Simulation summary

Crystal	Space group	experiment	Method	Result
B20 CoSi	P213	bulk modulus 207 GPa	optB86b-vdW	bulk modulus 225 GPa
barium manganese trioxide	P6_3mc	-	r²SCAN	energy of formation -2.58 eV per atom